Calculated properties

Compound & Space group & System & experiment & Method & Atomic volume [A^3/atom] \\
\hline
orthorhombic Cu$_6$SiGe & Pmm2 & -3% axial strain in the [100] direction & - & MACE-MPA-0 (machine-learned potential) & 12 \\
tetragonal HgZrSc$_4$ & P4/mmm & - & - & PET-OMat-S (machine-learned potential) & 23 \\
hexagonal GaZnMn$_4$C$_2$ & P$\bar{6}$m2 & - & - & r²SCAN & 11 \\
trigonal Mo$_2$TiS$_2$Se$_4$ & P3m1 & - & - & r2SCAN+D3(BJ) & 21 \\
tetragonal potassium hexafluoroaluminate & I4/m & - & - & PET-MAD-S 1.6 (machine-learned potential) & 15 \\
cubic InCu$_4$Pd & F$\bar{4}$3m & - & - & MACE-MPA-0 (machine-learned potential) & 14 \\
tetragonal GaAlNb$_6$ & P$\bar{4}$m2 & - & - & PBEsol & 17 \\
tetragonal Pd$_6$MnZr & P4/mmm & - & - & LDA & 15 \\
thortveitite-type indium disilicate & - & -1.6% axial strain in the [001] direction & unstrained In2Si2O7 (C2/m): volume 11.89 Å³/atom (300 K, diffraction) & HSE06 & 12 \\
orthorhombic Zr$_2$P$_2$Te & Immm & - & - & PET-OMat-S (machine-learned potential) & 25 \\
trigonal Tl$_3$Pt$_2$ & P$\bar{3}$m1 & - & - & PET-OMat-S (machine-learned potential) & 23 \\
tetragonal NiCo$_2$Fe & I$\bar{4}$m2 & - & - & LDA & 10 \\
Mg3HgTeSe3 & Ima2 & - & - & PBEsol & 28 \\
orthorhombic Sn$_3$Cu$_2$Ag$_2$Pd$_5$ & Imm2 & +2.4% axial strain in the [001] direction & - & PBEsol & 16 \\
rhombohedral CuPdLa$_2$O$_6$ & R$\bar{3}$ & (0001) plane strained biaxially by +2% & - & mBEEF & 13 \\
trigonal Ge$_4$Si$_7$C & P3m1 & - & - & HISS & 19 \\
BeSiSb2 & Fdd2 & - & - & SevenNet-l3i5 (machine-learned potential) & 25 \\
orthorhombic PdHfSi & Pnma & (001) plane strained biaxially by +1.5% & unstrained PdHfSi (Pnma): volume 16.05 Å³/atom (diffraction) & PET-MAD-S 1.6 (machine-learned potential) & 16 \\
InCl & Fm-3m & - & InCl (P213): volume 29.56 Å³/atom (diffraction) & WC & 31 \\
tetragonal InAg$_3$ & I4/mmm & -0.8% axial strain in the [001] direction & unstrained InAg3 (Pm-3m): volume 17.79 Å³/atom (diffraction) & BLYP & 21 \\
trigonal Zn$_2$TlCsP$_2$ & P$\bar{3}$m1 & - & - & PBEsol & 25 \\
Sc2Ti2BiSb & I4mm & - & - & r²SCAN & 22 \\
fluorite-type palladium dihydride & - & - & - & PBEsol & 7 \\
3C-SiC & F-43m & - & volume 10.35 Å³/atom (diffraction) & AM05 & 10 \\